Simulation summary

| crystal | space group | case | theory | result | experiment |
|---|---|---|---|---|---|
| NiSi (nickel monosilicide) | - | (001) film, about 11 Å thick, with Pd for the outermost Ni | PBE | calculated bandgap 0.0 eV | - |
| TiMoGeSi3 | C2 | (100) surface, 8.3 Å film | PET-OMat-S (machine-learned potential) | surface energy σ 1.7 J m-2 | - |
| ordered Sr0.5Ca0.5CO3 | No. 26 | - | SevenNet-l3i5 (machine-learned potential) | volume per atom 13 Å^3/atom | volume = 12.24 Å³/atom (diffraction) |
| NiAs-type NiTe | P63/mmc | (10-10) surface, 13.8 Å film | revPBE | near-Fermi-level density of states (DOS, window half-width ≈ 0.2 eV) 0.617 states/eV per atom | - |
| 1T-NiTe2 | P-3m1 | (10-10) surface, 6.6 Å film | SevenNet-l3i5 (machine-learned potential) | surface energy σ 0.3 J m-2 | - |
| C2 K2 Pd1 | No. 164 | (11-20) face, 7.8 Å film | LDA | E_vac − E_CBM 2.2 eV | - |
| ordered W0.8Mo0.2 | No. 166 | (0001) face, 13.6 Å film | PBEsol | mean NN distance 2.627 Å; slab thickness d between the centres of the outermost atoms 12.20 Å; smallest interatomic separation 2.482 Å | - |
| CaCN2 (calcium carbodiimide) | No. 166 | (11-20) face, 3.7 Å film | r2SCAN | surface energy σ 0.6 J m-2 | - |